Formula	Symmetry	expt.	Theory	Result
Ti5Si3O	P63/mcm	-	DFT (r2SCAN)	plasma energy (a) 2.2 eV; plasma energy (c) 3.4 eV
ErPdAl	Pnma	-	DFT (r2SCAN)	plasma energy (a) 3.9 eV; plasma energy (b) 4.2 eV; plasma energy (c) 3.0 eV
Sr4Rh	Cmce	-	DFT (r2SCAN)	plasma energy 2.6 eV; root mean square Fermi speed 0.41 ×10⁶ m/s; coupling weighted logarithmic mean phonon energy 7.9 meV; coupling weighted root mean square phonon energy 9.6 meV; lambda times mean square phonon energy 11 meV²; phonon energy below which half of lambda lies 8.5 meV
NbNiAs2	Pnma	-	DFT (r2SCAN)	plasma energy 2.7 eV; root mean square Fermi speed 0.35 ×10⁶ m/s; coupling weighted logarithmic mean phonon energy 19 meV; coupling weighted root mean square phonon energy 22 meV; lambda times mean square phonon energy 140 meV²; phonon energy below which half of lambda lies 19 meV
BaSn3	P63/mmc	-	PBEsol with spin–orbit coupling	plasma energy 4.8 eV; root mean square Fermi speed 0.83 ×10⁶ m/s; coupling weighted logarithmic mean phonon energy 8.0 meV; coupling weighted root mean square phonon energy 9.5 meV; lambda times mean square phonon energy 52 meV²; phonon energy below which half of lambda lies 8.6 meV
PrPd2As2	I4/mmm	-	DFT (r2SCAN)	plasma energy 4.5 eV; root mean square Fermi speed 0.71 ×10⁶ m/s; coupling weighted logarithmic mean phonon energy 8.2 meV; coupling weighted root mean square phonon energy 12 meV; lambda times mean square phonon energy 77 meV²; phonon energy below which half of lambda lies 7.0 meV
NiRhP	P4/nmm	-	DFT (r2SCAN)	plasma energy (a) 3.3 eV; plasma energy (c) 3.1 eV
Ti3GaC2	P63/mmc	-	DFT (r2SCAN)	plasma energy 3.6 eV; root mean square Fermi speed 0.47 ×10⁶ m/s; states of both spins at Fermi level 0.28 per eV per atom; electron phonon coupling lambda 0.23; transport electron phonon coupling 0.27; phonon energy below which half of the transport coupling lies 23 meV
Sc4SbTe3	I4/mmm	-	DFT (r2SCAN)	plasma energy 4.0 eV; root mean square Fermi speed 0.53 ×10⁶ m/s; states of both spins at Fermi level 0.56 per eV per atom; electron phonon coupling lambda 0.40; transport electron phonon coupling 0.57; phonon energy below which half of the transport coupling lies 14 meV
Hf3AlN	Cmcm	-	PBEsol with spin–orbit coupling	plasma energy 3.8 eV; root mean square Fermi speed 0.43 ×10⁶ m/s; states of both spins at Fermi level 0.50 per eV per atom; electron phonon coupling lambda 0.35; transport electron phonon coupling 0.38; phonon energy below which half of the transport coupling lies 15 meV
Sr2Au3ZnGe4	P-4m2	-	DFT (r2SCAN)	plasma energy 4.7 eV; root mean square Fermi speed 0.74 ×10⁶ m/s; coupling weighted logarithmic mean phonon energy 8.6 meV; coupling weighted root mean square phonon energy 12 meV; lambda times mean square phonon energy 91 meV²; phonon energy below which half of lambda lies 8.1 meV
BaSr2Al2Sn2	Immm	-	PBEsol with spin–orbit coupling	plasma energy (a) 2.9 eV; plasma energy (b) 2.3 eV; plasma energy (c) 0.93 eV
SrIr2In2	I4/mmm	-	PBEsol with spin–orbit coupling	plasma energy (a) 3.5 eV; plasma energy (c) 4.5 eV
YNi2B2C	I4/mmm	plasma energy = 4.25 eV (reflectance and EELS)	DFT (r2SCAN)	plasma energy 4.8 eV; root mean square Fermi speed 0.38 ×10⁶ m/s; coupling weighted logarithmic mean phonon energy 26 meV; coupling weighted root mean square phonon energy 39 meV; lambda times mean square phonon energy 1200 meV²; phonon energy below which half of lambda lies 23 meV
trigonal BaSi2	P-3m1	-	DFT (r2SCAN)	plasma energy (a) 3.7 eV; plasma energy (c) 2.9 eV
Nb5Sb4	I4/m	-	PBEsol with spin–orbit coupling	plasma energy (a) 2.5 eV; plasma energy (c) 3.0 eV